Computed values

At the SOGGA level, HgCdSeTe [P-4m2] shows a volume of 31.0 Å³ per atom.
At the r2SCAN+rVV10 level, SiBi₄Te₇ [#164] (at p = 4 GPa) shows a volume of 30.3 Å³ per atom.
At the rMS-RPBEl level, VAgS₂ [#194] shows a volume of 17.4 Å³ per atom.
According to PET-OMat-S (machine-learned potential), ZrCu [#221] has a volume of 17.4 Å³ per atom.
At the LDA level, V₄Si₂CN [#164] shows a volume of 10.8 Å³ per atom.
Experimentally, Y2OS2 (P21/c) has a volume of 19.20 Å³/atom (293 K, diffraction). According to SevenNet-0 (machine-learned potential), Y2OS2 [P21/c] has a volume of 19.6 Å³ per atom.
According to r²SCAN, Mn₃VNb₂ [#194] (120° spin configuration) (remark: doubtful) has a volume of 14.4 Å³ per atom.
According to WC, WGe₂ (tungsten digermanide) [#139] (+3.6% (001) biaxial strain) has a volume of 15.8 Å³ per atom.
In experiments on KGdS2 (R-3m), the volume is 26.20 Å³/atom (303 K, diffraction). At the r²SCAN level, KGdS₂ [#166] shows a volume of 26.5 Å³ per atom.
At the HSE06+D3(BJ) level, NbMo2S3Se3 [Cm] shows a volume of 18.0 Å³ per atom.
According to rev-vdW-DF2, PbGaAlBr₆ [#146] has a volume of 33.4 Å³ per atom.
In experiments on Ba2In2O5 (Ima2), the volume is 16.97 Å³/atom (diffraction). According to SevenNet-l3i5 (machine-learned potential), Ba₂In₂O₅ (barium indate) [#14] has a volume of 23.8 Å³ per atom.
At the PBEsol level, MoCrSm₂O₈ [#119] shows a volume of 14.7 Å³ per atom.
At the rev-vdW-DF2 level, H3Te2 [P1] shows a volume of 20.4 Å³ per atom.
At the HSE06 level, GaAl4N2As3 [I-4m2] shows a volume of 16.8 Å³ per atom.
Measurements on unstrained GeO2 (P42/mnm) find a volume of 9.26 Å³/atom (diffraction). At the MACE-MPA-0 (machine-learned potential) level, α-cristobalite germanium dioxide [#92] (uniaxial [110] strain of -2.4%) shows a volume of 15.9 Å³ per atom.
According to SCAN+rVV10, TlNbF8 [Amm2] has a volume of 13.0 Å³ per atom.
At the r2SCAN+rVV10 level, WSbBi [I4/mmm] shows a volume of 25.7 Å³ per atom.
According to PBEsol, Ba₃GeO₅ [#215] has a volume of 18.7 Å³ per atom.
At the MEAM (force field) level, Co₇Ti [#187] (+1.5% (0001) biaxial strain) shows a volume of 11.6 Å³ per atom.
According to r²SCAN, InTa₇ [#65] has a volume of 18.5 Å³ per atom.
In experiments on PdMn (P4/mmm), the volume is 14.84 Å³/atom (diffraction). At the r²SCAN level, PdMn [P4/mmm] shows a volume of 14.9 Å³ per atom.
According to SevenNet-0 (machine-learned potential), Pt8Al [I4/mmm] (-3% uniaxial strain along [001]) has a volume of 15.5 Å³ per atom.
At the LDA level, In₂Se (indium(I) selenide) [#42] (at p = 1.5 GPa) shows a volume of 24.7 Å³ per atom.
According to HSE06, TiSi [Cmmm] (+1.5% uniaxial strain along [001]) has a volume of 14.4 Å³ per atom.
According to r²SCAN, Sc6Ni2Ru3 [Immm] has a volume of 17.3 Å³ per atom.
According to mBEEF, AlCr [#227] has a volume of 13.7 Å³ per atom.
At the LDA level, BiBaF₆ [#12] shows a volume of 14.9 Å³ per atom.
According to PET-OMat-S (machine-learned potential), Cu₄PdSr [#187] has a volume of 16.7 Å³ per atom.
According to MACE-MPA-0 (machine-learned potential), HgZn₅Se₃Te₃ [#156] (at p = 1.5 GPa) has a volume of 27.1 Å³ per atom.
At the rigid-ion Morse (force field) level, Zr₂SrBaO₆ [#160] (remark: doubtful) shows a volume of 14.6 Å³ per atom.
At the PET-OMat-S (machine-learned potential) level, NiCo [#166] shows a volume of 10.8 Å³ per atom.